Within MACE-MPA-0 (machine-learned potential), Co2PtCuAl2 (P-4m2) is found to have a volume per atom of 15.7 A^3/atom.

TiTaCo3Al3 (Pmm2) was studied in MACE-MPA-0 (machine-learned potential), where its volume per atom equals 13.6 A^3/atom.

MnSi (P63/mmc) (started as wurtzite) was studied in DFT (PBEsol), where its volume per atom equals 16.1 A^3/atom. Experiment gives MnSi (P213) a volume of 11.82 Å³/atom (diffraction).

Within revPBE+D3(BJ), GeSiO4 (Cmmm) (+1.6% uniaxial strain along [100]) is found to have a volume per atom of 8.8 A^3/atom.

Within PET-OMAD-S (machine-learned potential), hcp Ta (P63/mmc) is found to have a volume per atom of 18.1 A^3/atom. As measured, Ta (P-421m) has a volume of 18.41 Å³/atom (diffraction).

beta-tin Ge (I41/amd) was studied in DFT (PBEsol), where its volume per atom equals 18.5 A^3/atom. In experiments on Ge (Fd-3m), the volume is 22.63 Å³/atom (298 K, diffraction).

ordered InSe0.5S0.5 (R3m) (-1.5% [0001] uniaxial strain) was studied in PET-OMat-S+D3(BJ) (machine-learned potential), where its volume per atom equals 27.5 A^3/atom.

MgCd2O3 (P-3m1) (-2% biaxial strain in the (0001) plane) was studied in DFT (PBEsol), where its volume per atom equals 11.5 A^3/atom.